DFT results

Crystal, Space group, System, Theory, Remark, Result, experimental value
Br3I3MgSn2, #162, "m/n superlattice, m = 2, n = 2", LDA, -, mean electron effective mass 0.29 m_e, -
AlAs2In, #160, -, PBE, -, hole mass (harmonic mean over directions) 0.077 m_e, -
C2NbSb, -, "2D form, bilayer, 180° twist, Sb on top of Sb", HSE03, doubtful, electron affinity 5.55 eV, -
MoS2Se2W, #156, "m/n superlattice, m = 2, n = 2", PBE+D3(BJ), -, volume 18.5 Å³/atom, -
Co4Mn2SbTi, #123, "m/n superlattice, m = 1, n = 1", PW91, -, density of states within about 0.4 eV of the Fermi level 0.420 states/eV per atom; spin polarisation near the Fermi level 29.64 %; largest spin moment on one atom 3.363 μB, -
c-Si, -, -, GFN1-xTB (tight binding), -, shear modulus (Hill average) 47.11 GPa; Young's modulus (Hill average) 119.1 GPa; elastic constant C11 129.4 GPa; elastic constant C12 61.31 GPa; elastic constant C44 58.54 GPa, "shear modulus = 63.7 GPa (300 K), Young's modulus = 163 GPa, C11 = 166 GPa (diamond, ultrasonic wave propagation), C12 = 63.9 GPa (diamond cubic, single crystal, 300 K, picosecond acoustics phonon imaging), C44 = 79.6 GPa (cubic, single crystal, 298 K)"
GePdPtSi, #6, "m/n superlattice, m = 1, n = 1", PBEsol, -, density of states within about 0.4 eV of the Fermi level 0.275 states/eV per atom, -
InS, -, "2D form, 180°-twisted bilayer, S-on-In stacking", HSE06@PBE, -, electron affinity 4.45 eV, -
C2Cs2Pt, #164, -, rSCAN, doubtful: it includes the strain energy of another functional's geometry, formation energy -0.19 eV/atom, -
Ag3Au3In2, P-6m2, -, PBEsol, -, theoretical band gap 0.00 eV, -
Al2In2NPSb2, #156, "m/n superlattice, m = 2, n = 2", PBEsol, -, density of states within about 0.4 eV of the Fermi level 0.141 states/eV per atom, -
AgBaBi, #194, -, PET-MAD-S 1.6 (machine-learned potential), -, bulk modulus 37 GPa, -
AlSe4V, #10, -, r2SCAN, -, net magnetic moment 0.08 μB/atom, -
Pb2SSe, #129, -, PBE, doubtful: it includes the strain energy of another functional's geometry, formation energy -0.53 eV/atom, -
BiSbSeTe2, -, "2D form, parallel-stacked bilayer, Te on top of Se", PBEsol+D3, doubtful, electron affinity 4.31 eV, -
GaInSe2, -, 2D form, PBE+D3(BJ), doubtful, electron affinity 4.45 eV, -
Sn2STe, R-3m, -, PBEsol, -, lattice constant a 4.264 Å; lattice constant c 20.66 Å; density 6.080 g/cm³; mean distance to the nearest neighbour 2.953 Å; mean distance from Te to its 6 nearest neighbours 3.119 Å, -
AgAuO4TlY, #156, "m/n superlattice, m = 1, n = 1", PBEsol, -, density 8.481 g/cm³; mean distance to the nearest neighbour 2.084 Å; lattice constant a 3.482 Å; lattice constant c 12.34 Å; mean distance from Y to its 6 nearest neighbours 2.256 Å; mean distance from Tl to its 6 nearest neighbours 2.295 Å, -
S2Ta, -, "2D form, 180°-twisted bilayer, S-on-Ta stacking", LDA, -, density of states within about 0.2 eV of the Fermi level 0.739 states/eV per atom; binding energy of the two layers 0.329 J/m², -
N2TiZr, #187, -, r2SCAN, doubtful: it includes the strain energy of another functional's geometry, formation energy -1.83 eV/atom, -
Al2Ga2S3Se3, #1, "m/n superlattice, m = 1, n = 1", PET-OMat-S (machine-learned potential), -, bulk modulus 29 GPa, -
CeCu2P4YZn2, #6, "m/n superlattice, m = 1, n = 1", PET-OMat-S (machine-learned potential), -, shear modulus (Hill average) 39.59 GPa; Young's modulus (Hill average) 102.7 GPa; Poisson's ratio (Hill average) 0.297; longitudinal speed of sound in a polycrystal 4.963 km/s; transverse speed of sound in a polycrystal 2.667 km/s; elastic Debye temperature 336.9 K, -
CeCu4Ge2Si2Y, #99, "m/n superlattice, m = 1, n = 1", r2SCAN, doubtful: it includes the strain energy of another functional's geometry, formation energy -0.58 eV/atom, -
Al2SSe, -, "2D form, parallel-stacked bilayer, Se on top of Al", r2SCAN+D4, -, ionization energy 6.05 eV, -
AuPt, #67, "m/n superlattice, m = 4, n = 4", EAM (force field), -, volume 16.4 Å³/atom, -
GeK2Sb2Sn, #156, "m/n superlattice, m = 1, n = 1", PET-OMAD-S (machine-learned potential), -, formation energy -0.30 eV/atom, -
As2BaPt2Sr, #164, -, PBE, -, density of states within about 0.4 eV of the Fermi level 0.543 states/eV per atom, -
CuAgPdSn, Pm, 1 + 1 superlattice, LDA, doubtful: it includes the strain energy of another functional's geometry, formation energy -0.18 eV/atom, -
MoTe2, -, "2D form, 180°-twisted bilayer, Te-on-Mo stacking", HSE06@PBE, -, electron affinity 3.54 eV, -
chalcopyrite CuGaS2, -, -, PBEsol, -, mean electron effective mass 0.10 m_e, electron mass = 0.13 m_e (phase-shift-difference)
AsP2Ta3, #44, -, SevenNet-0 (machine-learned potential), -, shear modulus (Hill average) 61.29 GPa; Young's modulus (Hill average) 164.9 GPa; highest zone-centre vibration of the computed cell 351.6 cm⁻¹; Poisson's ratio (Hill average) 0.346; longitudinal speed of sound in a polycrystal 4.788 km/s; transverse speed of sound in a polycrystal 2.326 km/s, -
PbSnSeTe, P4/mmm, -, PBE, -, volume 32.2 Å³/atom, -